tetragonal WSiC2 in P-4m2, No. 115; PBEsol; Θ_D (elastic): 427.1 K
trigonal TiZr2N3 in P-3m1, No. 164; PBEsol; D_calc: 6.858 g/cm³; mean distance to the closest neighbouring atom: 2.208 angstrom; a: 3.149 angstrom; lattice parameter c: 7.680 angstrom; average distance from the Ti site to its 6 nearest neighbors: 2.161 angstrom
Ba2CdOsO6 in Fm-3m; MACE-MPA-0 (machine-learned potential); formation energy: -1.97 eV per atom
cubic AlB3As4 in P-43m, No. 215, (001) biaxial strain, ε = -1.5%; LDA (remark: doubtful: it includes the strain energy of another functional's geometry); energy relative to the unstrained structure: 4.181 meV per atom
CaV2O6 in C2/m, +1% uniaxial strain along [001]; PBEsol; volume per atom: 14.7 A^3/atom
monoclinic GaAl4Sb5 in Cm, No. 8; LDA; computed E_g: 0.82 eV; vs lab value: Al0.8Ga0.2Sb (alloy, F-43m): band gap 1.49 eV (300 K, cast ingot, p-type 8.6e17 to 2.8e18 cm-3, optical)
hcp Pt in P63/mmc; r²SCAN (remark: doubtful: it includes the strain energy of another functional's geometry); energy relative to fcc: 59.78 meV per atom
cubic Co2InGe in Fm-3m, No. 225; PBEsol; magnetic moment: 0.32 μ_B/atom
cubic BZO in Pm-3m, No. 221, at 4 GPa; PBEsol; aggregate compressional wave velocity V_P: 7.040 km s⁻¹; v_t (polycrystal): 4.016 km s⁻¹; Θ_D (elastic): 547.8 K; vs lab value: BaZrO3 (Pm-3m) at ambient pressure: Debye temperature 544 K (from elastic constants, ultrasonic pulse echo)
orthorhombic CdMgHg2STe3 in Amm2, No. 38; RPBE (remark: doubtful: it includes the strain energy of another functional's geometry); energy difference ΔE with respect to the Pm ordered configuration: -0.642 meV per atom
Ti3AlC2 in P63/mmc; optB88-vdW; computed E_g: 0.00 eV; vs lab value: band gap 0 eV (MAX phase, a metal, no gap)
tetragonal lithium indium oxide in P4/mmm, No. 123, at 20 GPa; vdW-DF2; average DOS within approximately ±0.2 eV of the Fermi level: 0.095 states/eV per atom
tetragonal Be3HgO4 in I-42m, No. 121; PBE; formation energy: -1.84 eV per atom
PtSSe in P-3m1, P-3m1 order with 12% unlike pairs; r2SCAN+D3(BJ) (remark: doubtful: it includes the strain energy of another functional's geometry); formation energy: -0.46 eV per atom
wurtzite boron phosphide in P6_3mc, No. 186, -1.5% axial strain in the [11-20] direction; GW (G₀W₀@PBE); computed E_g: 1.57 eV; vs lab value: unstrained BP (adamantine, F-43m): band gap 2.0 eV (300 K)
TiSSe, 2D slab; PBEsol; work function Φ: 5.53 eV
orthorhombic Fe2PdZn in Pmm2, No. 25; PBE; formation energy: 0.24 eV per atom
tetragonal SrCaCu2O4 in P4/mmm, No. 123, (110) biaxial strain, ε = -3%; PBE; computed E_g: 0.00 eV
orthorhombic Ru3Pt in Imm2, No. 44, (001) biaxial strain, ε = +1.5%; PET-OMAD-S (machine-learned potential); volume per atom: 14.0 A^3/atom
TiTaSi2 in R-3m; PBE; a: 3.608 angstrom; lattice parameter c: 17.84 angstrom; D_calc: 7.061 g/cm³; mean distance to the closest neighbouring atom: 2.550 angstrom
WSeTe in P-3m1; HSE06@PBE; computed E_g: 1.07 eV
cubic tungsten triselenide in Pm-3m, No. 221; r²SCAN; bulk modulus B_0: 82 GPa
tetragonal Pb3Sn in P-4m2, No. 115; PET-MAD-S 1.6 (machine-learned potential); C44: 16.15 GPa; VRH Poisson's ratio: 0.337; aggregate compressional wave velocity V_P: 2.561 km s⁻¹; v_t (polycrystal): 1.269 km s⁻¹; Θ_D (elastic): 124.2 K
orthorhombic BaAg2SnS4 in I222, No. 23, (001) biaxial strain, ε = -0.5%; r²SCAN; m_e*: 0.31 m_0